Simulation summary

compound & space group & method & K0 [GPa] & measured \\
\hline
triclinic Ba4SnSi3Ge4 & P1 & PET-OMat-S (machine-learned potential) & 41 & - \\
tetragonal Ta4NiPt & I422 & HSE & 245 & - \\
CuAuIn4 & I422 & PET-MAD-S 1.6 (machine-learned potential) & 61 & - \\
ZrPtNiPd3 & R3m & r²SCAN & 199 & - \\
Ag2CdSnS2Se2 & Fmm2 & GGA-PBEsol & 57 & - \\
HfPtSi & P21/m & GGA-PBEsol & 208 & - \\
Pd5O8 & F-43m & MACE-MPA-0 (machine-learned potential) & 109 & - \\
tetragonal Hf4Zr8Ag3Au & I4/mmm & SevenNet-l3i5 (machine-learned potential) & 101 & - \\
orthorhombic Zr3Rh2PdAlIn2 & Amm2 & GGA-PBEsol & 143 & - \\
monoclinic ScVO4 & P2/c & GGA-PBEsol & 161 & ScVO4 (zircon, I41/amd): bulk modulus = 178 GPa (300 K, high-pressure powder XRD) \\
monoclinic HfZr2Cr2N5 & C2/m & PET-OMat-S (machine-learned potential) & 223 & - \\
rhombohedral ZrTiNi2Ge2 & R3m & GGA-PBEsol & 155 & - \\